DFT results

Experiment gives unstrained ZnSiO3 (C2/c) a volume of 11.05 Å³/atom (diffraction). Within MACE-MPA-0 (machine-learned potential), ZnSiO3 (R32) (-1% uniaxial strain along [0001]) is found to have an atomic volume of 9 Å3/atom.

Measurements on unstrained BaB2ZrO6 (R3c) find a volume of 13.07 Å³/atom (diffraction). BaB2ZrO6 (R-3, no. 148) (-1% biaxial strain in the (0001) plane) was studied in PET-MAD-S 1.6 (machine-learned potential), where its atomic volume equals 13 Å3/atom.

the yttrium lutetium scandium oxide Y2LuScO6 (R3, no. 146) (R3 order with 54% unlike pairs) was studied in SevenNet-l3i5 (machine-learned potential), where its atomic volume equals 14 Å3/atom.

the molybdenum rhenium sulfide MoReS4 (P-6m2, no. 187) (at 6 GPa) was studied in PBE+D3(BJ), where its atomic volume equals 16 Å3/atom.

Within GGA-PBE, MoSiC2 (P6_3mc, no. 186) (at 6 GPa) is found to have an atomic volume of 11 Å3/atom.

Within GGA-PBEsol, Sn3SiGe2 (Imm2, no. 44) (-1% biaxial strain in the (001) plane) is found to have an atomic volume of 28 Å3/atom.

the strontium aluminum hafnium oxide SrAl2HfO6 (P4/mmm, no. 123) (at 6 GPa) was studied in PET-OMAD-S (machine-learned potential), where its atomic volume equals 10 Å3/atom.

Sn2SeTe (R-3m, no. 166) was studied in PET-OMAD-S (machine-learned potential), where its atomic volume equals 29 Å3/atom.

Within rev-vdW-DF2, the tungsten molybdenum sulfide WMoS4 (P-6m2, no. 187) is found to have an atomic volume of 18 Å3/atom.

Within GGA-PBEsol, Sn3Ge3Si6N16 (P1, no. 1) (-2.25% biaxial strain in the (010) plane) is found to have an atomic volume of 12 Å3/atom.

Within r2SCAN+rVV10, Ge2Au2Te5 (P-3m1, no. 164) is found to have an atomic volume of 25 Å3/atom.

AlGaPSb (R3m, no. 160) was studied in PET-OMat-S+D3(BJ) (machine-learned potential), where its atomic volume equals 24 Å3/atom.